| crystal | symmetry | case | functional | remark | result | experimental value |
|---|---|---|---|---|---|---|
| PtPdGeSi | Pm, no. 6 | - | r²SCAN | - | density of states within about 0.4 eV of the Fermi energy 0.269 states/eV per atom | - |
| bismuth ruthenium oxide (BiRuO3) | R3c, no. 161 | - | r2SCAN+rVV10 | doubtful: it includes the strain energy of another functional's geometry | heat of formation -1.16 eV per atom | - |
| ordered AlSb0.75As0.25 | P-43m, no. 215 | - | MACE-MPA-0 (machine-learned potential) | - | mean atomic volume 28.1 A^3/atom | - |
| Cd2SnSiO6 | R3 | - | MACE-MPA-0 (machine-learned potential) | - | Hill shear modulus 58.42 GPa; isotropic Young's modulus in the Voigt–Reuss–Hill (VRH) scheme 156.4 GPa; highest Γ-point phonon frequency of the simulation cell 687.1 cm-1; mixing energy relative to CdSnO3 and CdSiO3 in the R32 structure -11.83 meV per atom; isotropic Poisson ratio (VRH) 0.339; vL (polycrystal) 6.039 km/s | - |
| ordered Ga1.5Al0.5O3 | Cm, no. 8 | - | r2SCAN+D4 | - | calculated band-gap energy 3.47 eV | Ga1.5Al0.5O3 (alloy, monoclinic beta, C2/m): band gap 5.15 eV (film, XPS energy loss onset) |
| (010) MgSiSb2 surface | Pna2_1, no. 33 | 13.5 Å thick | GGA-PBE | - | surface energy σ 0.38 J/m² | - |
| Mo2Se3S | - | sheet | DFT-LDA | doubtful | electron affinity 3.91 eV | - |
| Pb5Ge3Se8 | - | sheet | PBEsol+SOC | doubtful | ionization energy 4.31 eV | - |
| (10-10) 2H-aluminum monophosphide surface | - | 13.4 Å thick | HSE06@PBE | - | electron affinity 3.67 eV | - |
| (11-20) ordered Ga0.4Al0.6As0.6Sb0.4 surface | R3m, no. 160 | 4.2 Å thick | GGA-PBEsol | - | electron affinity 3.80 eV | - |
| (0001) phenacite-type trigermanium tetranitride surface | - | 7.8 Å thick | GGA-PBE | - | surface energy σ 1.93 J/m² | - |
| YGaSc3InN6 | Cm, no. 8 | - | GGA-PBEsol | doubtful | electron effective mass m* 0.41 m_e | - |
| BaSiN2 | P2_1/c, no. 14 | C at the N position (CN) (4-fold site), sublattice concentration 1/16 | GGA-PBE | - | energy of substitution 3.48 eV | - |
| ordered Mg0.5Cd0.5SO4 | Amm2, no. 38 | N at the O position (NO) (site 2 of 4), x_N = 12.5% | PBE+D3 | - | total spin magnetic moment of the cell 1 Bohr magnetons; largest atomic spin magnetic moment 0.285 Bohr magnetons | - |
| (11-20) Ga2AlP2Sb surface | P3m1, no. 156 | 6.0 Å thick | PBE+D3 | - | ionization energy 4.97 eV | - |
| hafnium tantalum molybdenum carbide (HfTa2Mo2C5) | C2/m, no. 12 | - | GGA-PBE | - | bulk modulus 297 GPa | - |
| Pt3CuAl8 intermetallic | Cmmm, no. 65 | Sn at the Al position (SnAl) (next to 4 Pt), sublattice concentration 1/16 | GGA-PBE | doubtful: it includes the strain energy of another functional's geometry | energy of substitution 1.26 eV | - |
| GaAl2PAs2 | P3m1 | (11-20) surface, 4.0 Å film | GGA-PBEsol | - | electron affinity 3.80 eV | - |
| Mg6ZnCdS8 | P-1 | - | mBJ | - | calculated band-gap energy 2.98 eV | - |
| YScInN3 | I4mm | - | GGA-PBEsol | without LO-TO splitting | maximum zone-center phonon frequency (no LO-TO splitting) 577 cm-1 | - |
| (11-20) ordered Mg0.5Zn0.5O surface | P3m1, no. 156 | 6.5 Å thick | HSE06@PBE | - | electron affinity 3.27 eV | - |
| MoSeTe | P-3m1, no. 164 | sheet, layer number N = 1 | DFT-LDA | - | calculated band-gap energy 1.42 eV | - |
| ordered Ti0.5Zr0.5SSe | P-3m1, no. 164 | neutral Zr vacancy (VZr), 24-atom supercell | r2SCAN+rVV10 | - | density of states within about 0.4 eV of the Fermi energy 0.439 states/eV per atom | - |
| NbMo2CN2 | P3m1, no. 156 | neutral Mo vacancy (VMo) (next to 6 N), 24-atom cell, chemical potentials of the pure elements | r²SCAN | - | E_form 1.83 eV | - |
| Zr4CN3 | P2/m | - | r²SCAN | - | density of states within about 0.4 eV of the Fermi energy 0.261 states/eV per atom | - |
| (010) ordered W0.5Mo0.5 surface | Pmm2, no. 25 | 20.0 Å thick | EAM (force field) | - | surface energy σ 2.39 J/m² | - |
| (11-20) GaBP2 surface | P3m1, no. 156 | 5.2 Å thick | HSE06@PBE | - | electron affinity 5.04 eV | - |
| MoRu2IrO8 | Pm | - | GGA-PBEsol | doubtful: the cell isn't fully relaxed | density of states within about 0.4 eV of the Fermi energy 0.627 states/eV per atom; largest atomic spin magnetic moment 0.000 Bohr magnetons; mixing energy relative to Ru3IrO8 and Mo3IrO8 in the P2/m structure -15.77 meV per atom | - |
| yttrium scandium nitride (YScN2) | C2/m, no. 12 | (010) slab, 5.0 Å thick | GGA-PBEsol | - | ionization energy 3.14 eV | - |
| GaAlN2 | R3m | (11-20) surface, 7.8 Å film | GGA-PBE | - | calculated band-gap energy 1.96 eV | - |
| (100) Ga2BAs3 surface | Imm2, no. 44 | 7.6 Å thick | GGA-PBE | - | avg. NN distance rNN 2.211 angstrom; z_max − z_min of the slab's atomic positions 6.282 angstrom; shortest nearest-neighbor distance 2.047 angstrom | - |
| scandium aluminum nitride (Sc2AlN3) | I4/mmm, no. 139 | (110) slab, 6.6 Å thick | GGA-PBE | - | ionization energy 3.61 eV | - |